Simulation summary

crystal  space group  lab value  theory  result
cubic Sr2AlRuO6  Fm-3m  -  DFT (r2SCAN)  largest spin moment within a sphere 1.48 μB
hexagonal ScFe6Ge6  P6/mmm  ordered moment 1.52 μB (for Fe, 2 K, powder neutron diffraction)  DFT (r2SCAN)  largest spin moment within a sphere 2.52 μB; best other order less best altermagnet -295 meV per magnetic atom
monoclinic Cu2PtO4  C2/m  -  r²SCAN+U  largest spin moment within a sphere 0.63 μB
tetragonal Co2AgZn9  P4/mmm  -  DFT (r2SCAN)  largest spin moment within a sphere 1.38 μB
monoclinic LaPuN2I  P2_1/m  -  DFT (r2SCAN)  largest spin moment within a sphere 3.55 μB
monoclinic Li3Pb2USe6  C2/m  -  r²SCAN+rVV10  largest spin moment within a sphere 1.36 μB
orthorhombic CsBiMnSe3  Cmcm  -  r²SCAN+rVV10  largest spin moment within a sphere 4.22 μB
Cs2CoCl4  Pnma  ordered moment 1.7 μB (orthorhombic Pnma, single crystal, for Co, 0.08 K, single-crystal neutron diffraction)  r²SCAN+U+rVV10  largest spin moment within a sphere 2.56 μB; best other order less best altermagnet -0.6 meV per magnetic atom
Ti2PdAl  P4/mmm  -  DFT (r2SCAN)  largest spin moment within a sphere 0.70 μB
monoclinic Na2PuZr2Te6  C2/m  -  r²SCAN+rVV10  largest spin moment within a sphere 5.10 μB
tetragonal TiFeRh2  P4/mmm  -  DFT (r2SCAN)  largest spin moment within a sphere 3.21 μB
triclinic Ni3(AsO4)2  P-1  -  r²SCAN+U  largest spin moment within a sphere 1.71 μB
orthorhombic Mn3Rh4Al  Pmmm  -  DFT (r2SCAN)  largest spin moment within a sphere 3.88 μB
trigonal GaCmTeO6  P-31c  -  DFT (r2SCAN)  largest spin moment within a sphere 6.47 μB; mean spin splitting in the top 1 eV of filled states 0.006 eV; mean spin splitting in the bottom 1 eV of empty states 0.010 eV; best other order less best altermagnet 0.3 meV per magnetic atom
orthorhombic TlAgNpSe3  Cmcm  -  r²SCAN+rVV10  largest spin moment within a sphere 3.11 μB
tetragonal LaYCo2Si2  P4mm  -  DFT (r2SCAN)  largest spin moment within a sphere 0.86 μB; best other order less best altermagnet -86 meV per magnetic atom
LaCrGe3  P63/mmc  ordered moment 1.4 μB (hexagonal perovskite, for Cr, 5 K, neutron powder diffraction)  DFT (r2SCAN)  largest spin moment within a sphere 2.79 μB; best other order less best altermagnet -81 meV per magnetic atom
orthorhombic SrFe2In3  Cmcm  -  DFT (r2SCAN)  largest spin moment within a sphere 2.88 μB; best other order less best altermagnet -301 meV per magnetic atom
tetragonal Ta3Nb4Mn  P4/mmm  -  DFT (r2SCAN)  largest spin moment within a sphere 2.84 μB
monoclinic Zr2VTe4  C2/m  -  r²SCAN+rVV10  largest spin moment within a sphere 2.31 μB
Ca3OsO6  P21/c  -  DFT (r2SCAN)  largest spin moment within a sphere 0.89 μB; best other order less best altermagnet -34 meV per magnetic atom
Fe2InBr8  Cm  -  r²SCAN+U+rVV10  largest spin moment within a sphere 3.85 μB
rhombohedral RbUCl6  R-3m  -  r²SCAN+U  largest spin moment within a sphere 1.11 μB
hexagonal Na6CoS4  P6_3mc  -  DFT (r2SCAN)  largest spin moment within a sphere 2.35 μB; best other order less best altermagnet -0.6 meV per magnetic atom
triclinic V2OF5  P1  -  r²SCAN+U  largest spin moment within a sphere 1.45 μB
triclinic Ag2Fe(BO3)2  P-1  -  r²SCAN+U  largest spin moment within a sphere 4.01 μB
rhombohedral Bi2FeInO6  R3  -  r²SCAN+U  largest spin moment within a sphere 3.96 μB
monoclinic NaLiNpS3  P2_1/m  -  DFT (r2SCAN)  largest spin moment within a sphere 2.87 μB
tetragonal Sc5Al3  I4/mmm  -  DFT (r2SCAN)  largest spin moment within a sphere 0.70 μB
monoclinic VCr4Ga  C2/m  -  DFT (r2SCAN)  largest spin moment within a sphere 2.53 μB
triclinic BaTaV2O8  P1  -  r²SCAN+U  largest spin moment within a sphere 0.62 μB; best other order less best altermagnet -64 meV per magnetic atom
monoclinic K2ReBr4Cl2  C2/m  -  r²SCAN+rVV10  largest spin moment within a sphere 1.82 μB